First-principles data

Crystal	Symmetry	System	observed	Method	Remark	Result
O3-lithium cobalt oxide	-	-	-	PBEsol	doubtful	calculated E$_g$ (direct) 1.025 eV
CdHgS$_2$	C2, No. 5	-	-	TASK	-	calculated E$_g$ (direct) 1.885 eV
LuAuSi	P63/mmc	-	LuAuSi (P-6m2): volume = 18.79 Å³/atom (diffraction)	MACE-MPA-0 (machine-learned potential)	-	atomic volume 19 Å^3/atom
CdZnIn$_4$O$_8$	F$\bar{4}$3m, No. 216	-	-	PBEsol	-	bulk modulus B$_0$ 144 GPa
Cs$_2$HgCl	Cmcm, No. 63	-	-	r2SCAN	-	formation energy -1.2 eV/atom
Hf$_2$Al	I4/mcm, No. 140	same cell size and shape as Hf$_2$Si	-	r2SCAN	-	wavenumber of the lowest-lying optical phonon at the Brillouin zone centre (negative if imaginary) 90.99 cm-1
HfRh$_2$Fe	P4/mmm, No. 123	-	-	LDA	not the ground state; doubtful: it relaxed to a cell whose proportions differ from the given one's by over 8%	net magnetization 0.5 Bohr magnetons per atom
Ti2Ru3Sb2	R3m	-	-	PBEsol	-	θ$_D$^el 407.1 K
ε-Ag$_3$Sn	Pmmn, No. 59	+2% (001) biaxial strain	-	MACE-MPA-0 (machine-learned potential)	-	wavenumber of the lowest-lying optical phonon at the Brillouin zone centre (negative if imaginary) 45.82 cm-1
LaPt$_2$Ag$_2$	Fmmm, No. 69	-	-	PBEsol	-	density of states within about 0.4 eV of the Fermi energy 0.390 states/eV per atom; highest zone-center phonon frequency of the computed cell 195.9 cm-1
Cs2TaNbO6	R3m	-	-	PET-OMAD-S (machine-learned potential)	-	atomic volume 14 Å^3/atom
RhPdO$_2$ delafossite	-	-1% [11$\bar{2}$0] uniaxial strain	-	r2SCAN	-	wavenumber of the lowest-lying optical phonon at the Brillouin zone centre (negative if imaginary) 142.8 cm-1